DFT results

Compound  Space group  System  Method  Computed energy gap [eV]  experiment
TiMoN2  P63/mmc  (11-20) surface, 4.3 Å film  DFT-PBE  0.00  -
Te8S  C2  (100) surface, 14.7 Å film  DFT-PBE  0.53  -
InGaSb2  P3m1  (11-20) surface, 8.9 Å film  DFT-PBE  0.95  bulk Ga0.5In0.5Sb (alloy, F-43m): band gap = 0.34 eV
CdTe(110)  -  14.0 Å film  PBE+D3  1.15  bulk CdTe (F-43m): band gap = 1.44 eV (298 K)
CsSbO2  C2/c  -  DFT-PBEsol  2.36  -
AlScO3  R-3c  -  DFT-HSE06  5.70  -
TiSi2  -  (100) slab, about 7 Å thick, with Zr for the outermost Ti  WC  0.00  -
InSbSeTe2  R3m  two-dimensional (2D) nanosheet, 1 layer  PBE+D3(BJ)  0.51  -
alpha-Sr2CrO4  I4/mmm  (001) surface, 18.8 Å film  PBEsol+U  0.00  Sr2CrO4 (I4/mmm): band gap = 0.3 eV (film, in-plane optical conductivity)
Ta2AsPO10  C2  -  DFT-r2SCAN  4.16  -
Al3CuAg(11-20)  P3m1  6.3 Å film  SCAN  0.00  -
YLaO3(010)  P21/m  3.8 Å film  DFT-PBEsol  3.21  -